| Formula | Space group | Case | measured | Theory | Remark | Result |
|---|---|---|---|---|---|---|
| γ-gallium selenide | R3m | atomically thin sheet, 2L | GaSe (phase not stated): ionisation energy = 5.4 eV | HSE06@PBE | - | E_vac − E_VBM 5.85 eV |
| W3MoS4Te4 | Pm | neutral vacant sulfur site (site 4 of 4), 24-atom host supercell, chemical potentials taken from the elemental phases | - | PET-OMat-S (machine-learned potential) | doubtful: it includes the strain energy of another functional's geometry | formation enthalpy 2.75 eV |
| LiAlSi | P4/nmm | neutral Li-on-Si antisite, 24-atom cell, from the pure elements | - | GGA-PBE | doubtful: it includes the strain energy of another functional's geometry | formation enthalpy 0.71 eV |
| Mn2CdSi | P4/mmm | - | - | GGA-PBEsol | - | total magnetic moment per atom 1.11 μB/atom |
| ordered Sn0.25Si0.75 | P-4m2 | - | - | GFN1-xTB (tight binding) | doubtful: the cell and its end members may not have kept one structure | mixing energy relative to Sn and Si in the I41/amd structure -30.56 meV/atom |
| ThCr2Si2-type BaPd2As2 | - | substitutional yttrium impurity at the barium site, 1 out of 5 | - | GGA-PBEsol | - | unit-cell edge length a 4.441 Å; unit cell dimension c 10.22 Å; ⟨d⟩ from the doped site to its 18 NNs 3.378 Å; lattice volume change on a per-atom basis -2.596 % |
| zinc-blende SnC | F-43m | - | - | LDA | - | unit-cell edge length a 5.001 Å; calculated density 6.944 g cm⁻³; ⟨dNN⟩ 2.165 Å; average distance d_avg from Sn to the 4 nearest atoms 2.165 Å |
| In5P3As2 | I-4m2 | (100) surface, 4.2 Å film | - | PBE+D3(BJ) | doubtful: it includes the strain energy of another functional's geometry | γ_surf 0.63 J m⁻² |
| LaTiSi2 | Pmn21 | (100) facet, 5.6 Å thin film | - | GGA-PBEsol | - | ⟨dNN⟩ 2.604 Å; extent of the slab's atomic coordinates along the surface normal 4.333 Å; minimum nearest-neighbour distance 2.395 Å |
| ordered CuI0.25Br0.75 | P-43m | - | - | PET-MAD-S 1.6 (machine-learned potential) | - | formation energy -0.39 eV atom⁻¹ |
| Pt4InSb | C2/m | (010) facet, 5.9 Å thin film | - | GGA-PBEsol | - | theoretical band gap 0.00 eV |
| ordered Sn0.5Ge0.5O2 | Pnc2 | neutral vacant germanium site, 24-atom host supercell, chemical potentials taken from the elemental phases | - | GGA-PBEsol | - | formation enthalpy 11.50 eV |
| InGa2P2As | Imm2 | (010) surface, 6.0 Å film | - | PBEsol+D3(BJ) | doubtful: it includes the strain energy of another functional's geometry | γ_surf 1.05 J m⁻² |
| GeGa2Te4 | R3m | - | - | rVV10 | - | atomic volume 28.5 Å³/atom |
| BiSbSe2Te | C2/m | atomically thin sheet, 2L | - | vdW-DF-cx | - | E_vac − E_VBM 5.41 eV |
| hexagonal zinc sulphide | - | (11-20) facet, 3.8 Å thin film | ZnS (phase not stated): ionisation energy = 7.5 eV | PBE+D3(BJ) | - | E_vac − E_VBM 6.33 eV |
| ordered CdSe0.75S0.25 | P-43m | - | - | revTPSS | - | theoretical widest band gap in the vicinity of the Fermi level 0.879 eV; theoretical HOMO-LUMO gap 0.879 eV |
| thortveitite-type cadmium pyroarsenate | C2/m | substitutional nitrogen impurity at the oxygen site (site 2 of 3), 1 out of 21 | - | GGA-PBE | - | ΔE_sub 4.38 eV |
| BaSrCd4As4 | P-3m1 | - | - | PBEsol+D3(BJ) | - | theoretical HOMO-LUMO gap 0.154 eV |
| Ta2O5 | Cmmm | (010) surface, 19.7 Å film | - | PET-OMAD-S (machine-learned potential) | - | γ_surf 0.76 J m⁻² |
| MgZn2O3 | P21 | - | MgZn2O3 (alloy, P63mc): band gap = 3.99 eV (film, optical transmission) | GGA-PBEsol | - | theoretical widest band gap in the vicinity of the Fermi level 1.408 eV; theoretical HOMO-LUMO gap 1.408 eV |
| Ta3CP2 | R32 | - | - | PET-OMAD-S (machine-learned potential) | - | formation energy -0.63 eV atom⁻¹ |
| marcasite-type ruthenium diphosphide | - | (100) facet, 10.2 Å thin film | - | GGA-PBEsol | - | electron work function 5.00 eV |
| CaZnCu4 | Cmmm | - | - | GGA-PBEsol | doubtful | mixing enthalpy with respect to P6/mmm CaZn5 and P6/mmm CaCu5 -21.29 meV/atom |